- tetragonal Ti4Fe [I4/m], (1 2 1) slab: r2SCAN surface energy 1.98 J/m2
- Co7Ge3 [C2/m]: r2SCAN formation energy 0.01 eV/atom
- orthorhombic Y2Te3 [Fddd]: r2SCAN+rVV10 calculated band gap 0.87 eV
- monoclinic PbNb2O6 [C2/c], temperature: 300: Boltzmann equation in the hybrid HSE06 mean lattice thermal conductivity at 300 K by the Boltzmann equation in HSE06 2.70 W/(m K), lattice thermal conductivity in its worst direction at 300 K by the Boltzmann equation in HSE06 2.20 W/(m K), ratio of the best direction's lattice thermal conductivity to the worst's at 300 K by the Boltzmann equation in HSE06 1.54, mean width of the phonons, as a share of their frequency, at 300 K by the Boltzmann equation in HSE06 2.84 %, share of the lattice thermal conductivity that is tunnelling between modes at 300 K by the Boltzmann equation in HSE06 17.78 %
- monoclinic Zr5As2Te4 [C2/m]: r2SCAN formation energy -1.17 eV/atom
- hexagonal CaYTl [P63/mmc]: r2SCAN formation energy -0.45 eV/atom
- orthorhombic DyMoB4 [Pbam]: r2SCAN (remark: 4f levels left out) calculated band gap 0.29 eV
- rhombohedral ScZr3N4 [R-3m]: r2SCAN spin polarisation of the current, negative for the minority spin 0.00 %, lowest plasma frequency of any direction 5.43 eV, highest plasma frequency of any direction 7.20 eV, resistivity times mean free path 9.9 10⁻¹⁶ Ω m², resistivity times mean free path, along the best axis 8.6 10⁻¹⁶ Ω m², resistivity times mean free path, along the worst axis 14.3 10⁻¹⁶ Ω m²
- Sc5Pt2 [C2/c]: r2SCAN volume 21.8 Å³/atom
- BaCu2SnS4 [P3121]: r2SCAN0 volume 23.2 Å³/atom
- orthorhombic Nd3GaO6 [Cmc21]: r2SCANh density 6.68 g/cm³, energy above competing phases -20 meV/atom
- CaPtO3 [Cmcm], (010) surface: r2SCAN surface energy 1.66 J/m2
- orthorhombic Sc3SiS2 [Immm]: r2SCAN density 3.36 g/cm³, energy above competing phases 9 meV/atom, states at Fermi level 0.29 per eV per atom
- cubic Sr6HfO8 [Fm-3m], temperature: 300: Boltzmann equation in the hybrid HSE06 mean lattice thermal conductivity at 300 K by the Boltzmann equation in HSE06 4.51 W/(m K), lattice thermal conductivity in its worst direction at 300 K by the Boltzmann equation in HSE06 4.51 W/(m K), ratio of the best direction's lattice thermal conductivity to the worst's at 300 K by the Boltzmann equation in HSE06 1.00, mean width of the phonons, as a share of their frequency, at 300 K by the Boltzmann equation in HSE06 2.79 %, share of the lattice thermal conductivity that is tunnelling between modes at 300 K by the Boltzmann equation in HSE06 7.36 %
- wolframite-type MgWO4 [P2/c]: r2SCANh (remark: without LO-TO splitting) highest zone-center phonon frequency 939 cm-1; vs lab value: highest zone-centre phonon 916.8 cm⁻¹ (wolframite, single crystal, Raman scattering)
- tetragonal Pt4SeS3 [P-4m2]: r2SCAN static dielectric constant 14.3